First-principles data

We ran HSE06 hybrid DFT on Y4Zn2Al (space group R-3m) (on the lattice of Ca4Zn2Al) and found that its computed band gap is 0.00 eV.

We ran EAM (force field) on AgAuCu4 (space group C2/m) (-1.5% uniaxial strain along [010]) and found that its volume is 13.9 Å³/atom.

We ran MACE-MPA-0 (machine-learned potential) on Ca2SnMg2Se5 (space group I4mm) and found that its shear modulus (Hill average) is 24.70 GPa, its Young's modulus (Hill average) is 63.47 GPa, its elastic constant C11 is 87.24 GPa, its elastic constant C12 is 33.54 GPa, its elastic constant C13 is 26.37 GPa and its elastic constant C33 is 95.46 GPa.

We ran HSE06 hybrid DFT on FeCu3Ni3 (space group I4mm) (remark: doubtful: it relaxed to a cell whose proportions differ from the given one's by over 8%) and found that its density of states within about 0.2 eV of the Fermi level is 0.366 states/eV per atom, its spin polarisation near the Fermi level is -37.80 % and its largest spin moment on one atom is 3.307 μB.

When rock-salt SnS (space group Fm-3m) is calculated with r2SCAN+rVV10, the computed band gap is 0.00 eV. In experiments on SnS (orthorhombic layered, Pnma), the band gap is 1.15 eV (80 K, optical absorption).

When Pb5Se6 (space group C2/m) is calculated with r2SCAN meta-GGA, the mean distance from the Pb site to its 6 nearest neighbours is 3.014 Å.

We ran PET-OMat-S (machine-learned potential) on Ni3Au4 (space group I4/mmm) (+2.4% uniaxial strain along [100], other dimensions held) and found that its energy relative to the unstrained cell is 4.217 meV/atom and its uniaxial stress, positive in tension is 3.634 GPa.

When carbon disulphide (CS2) (space group P42/mnm) (at 1.5 GPa) is calculated with r2SCAN+D3(BJ) (remark: doubtful), the hole mass (harmonic mean over directions) is 0.829 m_e.

We ran HSE06 hybrid DFT on NaZrPO5 (space group C2/c) (+3.6% biaxial strain in the (001) plane) and found that its computed band gap is 5.85 eV.

We ran HISS on LaFeSi2 (space group Cmcm) and found that its density of states within about 0.2 eV of the Fermi level is 0.327 states/eV per atom.

When C2H4N2S2 (space group P21/c) is calculated with r2SCAN+D3(BJ) (remark: doubtful), the lattice constant a is 3.940 Å, the lattice constant b is 7.880 Å and the lattice constant c is 8.140 Å.

When ZrP2O6F2 (space group P-3m1) is calculated with DFT-LDA, the computed band gap is 4.11 eV.

We ran DFT (PBEsol) on antipolar orthorhombic zirconium oxide (-1.6% biaxial strain in the (001) plane) (remark: doubtful) and found that its mean electron effective mass is 1.15 m_e.

We ran PBE0 on MgCdSeTe (space group P3m1) and found that its computed smallest direct gap is 2.417 eV.

We ran HSE06+BSE on RbSbF4 (space group C2) (on the lattice of CsSbF4) and found that its binding energy of the lowest direct exciton is 1.955 eV, its energy of the lowest bright exciton is 3.849 eV and its refractive index at 589 nm with excitons is 1.662.

When Rb3TaTe4 (space group I-43m) is calculated with DD-PBE0, the computed band gap is 2.53 eV.